| compound | symmetry | system | theory | remark | result | experiment |
|---|---|---|---|---|---|---|
| InMoO4 | Cmmm | - | GGA-PBEsol | - | atomic volume 12.0 A^3/atom | - |
| Zn2ZrSc | P4/mmm | - | SevenNet-0 (machine-learned potential) | - | arithmetic mean of the Voigt and Reuss shear moduli 9.50 GPa; Hill-averaged Young's modulus 27.44 GPa; c11 84.13 GPa; c12 77.40 GPa; c13 81.44 GPa; c33 86.72 GPa | - |
| NiCu3PdSc | R3m | - | PET-OMat-S (machine-learned potential) | - | formation energy -0.37 eV/atom | - |
| CdI2-type tin(IV) selenide | - | - | PET-OMat-S+D3(BJ) (machine-learned potential) | - | atomic volume 25.7 A^3/atom | volume = 25.74 Å³/atom (diffraction) |
| CuLuO2 | R-3m | +2% biaxial strain in the (10-10) plane | HSE | - | minimum optical phonon frequency ω_min at the Γ point (imaginary modes negative) 111.6 1/cm | - |
| CuNb | P4/mmm | - | GGA-PBEsol | without LO-TO splitting | top zone-centre optical mode 240 1/cm | - |
| CaF2 | Fm-3m | +1% uniaxial strain along [110] | GGA-PBEsol | - | static ε_r 8.2 | CaF2 (Fm-3m): static permittivity = 6.8 (at 300 K, by the method of substitution, on single crystals) |
| ordered Sc0.5Al0.5N | P-4m2 | -2% biaxial strain in the (001) plane | r²SCAN | - | atomic volume 12.2 A^3/atom | - |
| FeMn2Nb3 | P4/mmm | - | DFT-LDA | doubtful: it includes the strain energy of another functional's geometry | formation energy -0.11 eV/atom | - |
| AlIr2HfCa | I-4m2 | - | r²SCAN | - | formation energy -0.84 eV/atom | - |
| SnAl5Fe4Mn2 | Imm2 | - | r²SCAN | - | D_calc 5.087 g/cm3; nearest-neighbor distance averaged over all atoms 2.526 Å; lattice constant a 5.033 Å; unit-cell edge length b 8.603 Å; unit-cell parameter c 8.848 Å; Sn–neighbour distance averaged over the 6 closest atoms 2.640 Å | - |
| RbMg4PAs2 | P4/mmm | - | optPBE-vdW | without LO-TO splitting | top zone-centre optical mode 316 1/cm | - |